First-principles data

Within PBE, Mg2CuZnS4 (P4mm) is found to have a formation energy of -0.82 eV atom⁻¹. YGa₂Al₃N₆ (P3m1, #156) was studied in HSE03, where its computed energy gap equals 3.21 eV. Co₂IrNiAs₂ (P6̄2m, #189) (biaxially strained by +2% in the (0001) plane) was studied in PBE, where its average volume per atom equals 13.2 Å³/atom. Within PBE, SrCuN (P6₃/mmc, #194) is found to have a lowest q = 0 optical phonon frequency ν_opt (minus sign if imaginary) of 95.96 cm^-1. Within PBEsol, Sb₂O₅ (P2₁/c, #14) (remark: doubtful: this method may have relaxed the cell to another structure than the given one) is found to have a harmonic mean of the directional hole effective masses of 0.857 m_0. Within rev-vdW-DF2, NiBr2 (R-3m) is found to have a second-order elastic constant C44 of 6.01 GPa, a largest single-site spin moment (m_max) of 1.346 Bohr magnetons and a ν_VRH of 0.272. Experiment gives it an ordered moment of 2 μB (for Ni). Co₃Ni₄Cu₃ (P3m1, #156) (biaxially strained by -2% in the (0001) plane) was studied in PBEsol, where its mean density of states in a window of roughly ±0.2 eV centred on EF equals 0.908 states/eV per atom, its degree of spin polarisation around EF equals -55.53 %, its largest single-site spin moment (m_max) equals 1.701 Bohr magnetons, its strain energy per atom equals 12.50 meV/atom and its average of the two in-plane principal stresses (tension taken as positive) equals -9.736 GPa. TaNbP2 (Imm2) (-1.2% biaxial strain in the (010) plane) was studied in r2SCAN, where its lowest q = 0 optical phonon frequency ν_opt (minus sign if imaginary) equals 164.8 cm^-1. Within PBE+U, Co2Bi2Cr2O9 (P21/c) is found to have a largest single-site spin moment (m_max) of 2.690 Bohr magnetons. ScCdInO₄ (Imma, #74) ([100] axis strained uniaxially by -3%) was studied in r2SCAN, where its electron effective mass equals 0.29 m_0. Na₃AsS₄ (P4̄2₁c, #114) was studied in SevenNet-l3i5 (machine-learned potential) (remark: without LO-TO splitting), where its highest-frequency Γ mode without LO–TO splitting equals 383 cm^-1. FeCoB (Amm2, #38) was studied in LAK, where its magnetization M equals 1.43 μB/atom. PbAg₂O₂ (I4₁/amd, #141) was studied in r2SCAN (remark: without LO-TO splitting), where its highest-frequency Γ mode without LO–TO splitting equals 515 cm^-1. Within PET-OMat-S+D3(BJ) (machine-learned potential), Sr2CP2Cl2 (C2/m) (-1% biaxial strain in the (001) plane) is found to have a strain energy per atom of 0.522 meV/atom and an average of the two in-plane principal stresses (tension taken as positive) of -0.330 GPa. Within LAK, NbMo₄ (R3̄m, #166) is found to have a mean density of states in a window of roughly ±0.2 eV centred on EF of 0.738 states/eV per atom. Within MACE-MPA-0 (machine-learned potential), SnSiO₄ (C2, #5) ([010] axis strained uniaxially by -1.5%) is found to have a strain energy per atom of 0.511 meV/atom and an axial stress under uniaxial loading (tensile positive) of -0.569 GPa. Within r2SCAN, Co₂Pd₃Si₁₀ (I4/mmm, #139) (biaxially strained by +0.8% in the (001) plane) is found to have an average volume per atom of 14.4 Å³/atom. Within PBE, rock-salt PbTe (Fm3̄m, #225) is found to have a formation energy of -0.40 eV atom⁻¹. Experimentally, it has a formation enthalpy of -68.6 kJ/mol (altaite, 298.15 K). Within RPBE, SrMnO₃ (I4/mcm, #140) (remark: doubtful: it includes the strain energy of another functional's geometry) is found to have a formation energy of -2.23 eV atom⁻¹. FeSe (P4/nmm, #129) ([110] axis strained uniaxially by -1.5%) was studied in rev-vdW-DF2 (remark: doubtful; without LO-TO splitting), where its highest-frequency Γ mode without LO–TO splitting equals 345 cm^-1. Within PBE, HfZrTi₂S₈ (Cmm2, #35) (biaxially strained by +2% in the (001) plane) is found to have an average volume per atom of 22.0 Å³/atom. Within GFN1-xTB (tight binding), W₄SeS₇ (R3m, #160) (biaxially strained by -0.5% in the (0001) plane) is found to have an average volume per atom of 17.0 Å³/atom. zinc-blende HgSe (F4̄3m, #216) (under biaxial strain of +1.5% in the (001) plane, other dimensions fixed) was studied in PET-OMAD-S (machine-learned potential) (remark: without LO-TO splitting), where its highest-frequency Γ mode without LO–TO splitting equals 117 cm^-1. In the lab, unstrained HgSe (F-43m) shows a highest zone-centre phonon of 133 cm⁻¹ (90 K, Raman scattering). CaZn2P2 (P-3m1) (-2% biaxial strain in the (0001) plane) was studied in PBEsol0, where its computed energy gap equals 2.11 eV. Within r2SCAN+D3(BJ), GeSi₄C₅ (I4̄m2, #119) ([110] axis strained uniaxially by -2.4%) is found to have an average volume per atom of 10.4 Å³/atom. Rh₅B₄ (P6₃/mmc, #194) ([112̄0] axis strained uniaxially by -1%) was studied in r2SCAN, where its strain averaged over the two transverse directions equals 0.419 %. Within PBEsol, HfZrTiN3 (P3m1) (-3% biaxial strain in the (0001) plane) is found to have an average volume per atom of 10.5 Å³/atom. Within PET-OMat-S (machine-learned potential), TaNb₂W₃ (P2/m, #10) is found to have an average volume per atom of 17.1 Å³/atom. Within rev-vdW-DF2, PbSi4CGe4 (R3m) is found to have a mean density of states in a window of roughly ±0.2 eV centred on EF of 0.236 states/eV per atom. Mn3NiSb3As5 (Pm) was studied in AM05 (remark: not the ground state), where its computed energy gap equals 0.00 eV. Sn₅S₉Se (P3m1, #156) was studied in LDA, where its computed energy gap equals 0.60 eV. Within PET-OMat-S (machine-learned potential), In4NPAs2 (R3m) (remark: without LO-TO splitting) is found to have a highest-frequency Γ mode without LO–TO splitting of 474 cm^-1.